Computed values

At the DFT-HSE06 level, the (001) surface of galena (PbS) (space group Fm-3m) (17.7 Å film) shows a VBM depth below vacuum of 4.68 eV. As measured, PbS (Fm-3m) has an ionisation energy of 5 eV (photoemission threshold).

At the WC level, the (101̄0) facet of cinnabar-type CdTe (13.3 Å thick layer) shows a VBM depth below vacuum of 4.62 eV. In the lab, CdTe (F-43m) shows an ionisation energy of 5.8 eV.

At the r2SCAN+rVV10 level, the (100) facet of CeCo₂Si₂ (space group #139) (3.9 Å thick layer) shows a VBM depth below vacuum of 4.09 eV.

According to PBE+D3, the (110) facet of AlAs (18.1 Å thick layer) has a VBM depth below vacuum of 5.23 eV. Measurements on AlAs (F-43m) find an ionisation energy of 6 eV.

At the vdW-DF2 level, a neutral vacancy on the Hf sublattice (V_Hf) in a sheet of HfZrPtS₆ (36 atoms/cell) shows a VBM depth below vacuum of 6.65 eV.

According to PBE+D3, the (110) facet of KHS (space group #11) (9.5 Å thick layer) has a VBM depth below vacuum of 4.58 eV.

According to DFT-PBE, the (100) facet of Zn₅S₃SeTe (space group #44) (4.0 Å thick layer) has a VBM depth below vacuum of 5.15 eV.

At the DFT-PBEsol level, the (11-20) surface of Mg2ZnO3 (space group P-3m1) (9.0 Å film) shows a VBM depth below vacuum of 4.81 eV.

According to HSE06@PBE, the (100) facet of Al₃P₂As (space group #44) (7.8 Å thick layer) has a VBM depth below vacuum of 6.10 eV.

At the HSE03 level, the (100) facet of Te₂Se (space group #5) (14.4 Å thick layer) shows a VBM depth below vacuum of 4.92 eV.

At the PBE0@PBE level, a 2D sheet of BiSbTe₃ (space group #160) (N = 2 layers) (remark: doubtful) shows a VBM depth below vacuum of 5.19 eV.

At the DFT-r2SCAN level, a 2D sheet of 3R-WS₂ (space group #160) (N = 3 layers) (remark: doubtful) shows a VBM depth below vacuum of 5.27 eV. Experimentally, WS2 (R3m) has an ionisation energy of 5.74 eV (film, 1 layer).

According to DFT-PBEsol, the (0001) facet of Si₃As₃N (space group #176) (3.8 Å thick layer) has a VBM depth below vacuum of 5.79 eV.

At the PBE+D3(BJ) level, a 2D sheet of CaAsTe₃ (space group #148) (N = 2 layers) shows a VBM depth below vacuum of 5.51 eV.

According to DFT-PBE, the (100) surface of Cs2S3 (space group Cmc21) (15.7 Å film) has a VBM depth below vacuum of 4.18 eV.

According to TPSS, a 2D sheet of 2H-SnS₂ (1L nanosheet) has a VBM depth below vacuum of 6.82 eV. In experiments on SnS2 (P-3m1), the ionisation energy is 6.44 eV (single crystal, 300 K, slight surface contamination, possible band bending, XPS).

According to DFT-HSE06, a 2D sheet of WMoO₄ (space group #8) (N = 3 layers) has a VBM depth below vacuum of 6.94 eV.

According to DFT-r2SCAN, the (010) facet of PtPdSe₄ (space group #14) (11.8 Å thick layer) has a VBM depth below vacuum of 4.71 eV.

At the DFT-HSE06 level, the (100) surface of α-cristobalite SiO2 (space group P41212) (10.0 Å film) shows a VBM depth below vacuum of 8.61 eV. In the lab, SiO2 (amorphous) shows an ionisation energy of 9.4 eV.

According to DFT-PBE, a neutral Bi-on-Sb antisite in a sheet of SnBiSbTe4 (28-atom cell) has a VBM depth below vacuum of 5.05 eV.

According to revTPSS, the (001) facet of NaO₃Cl (space group #11) (6.2 Å thick layer) has a VBM depth below vacuum of 6.78 eV.

At the DFT (LDA) level, a 2D sheet of AuAlSe₂ (space group #31) (N = 2 layers) shows a VBM depth below vacuum of 5.00 eV.

According to PW91, the (110) facet of AlSb (11.0 Å thick layer) has a VBM depth below vacuum of 4.73 eV. Measurements on the (110) surface of AlSb (F-43m) find an ionisation energy of 5.22 eV ((110) face).

According to RPBE, the (110) facet of zincblende AlN (9.3 Å thick layer) has a VBM depth below vacuum of 5.46 eV. Experimentally, AlN (P63mc) has an ionisation energy of 9.5 eV (air-exposed epitaxial film, unchanged after sputter and anneal, synchrotron ARUPS).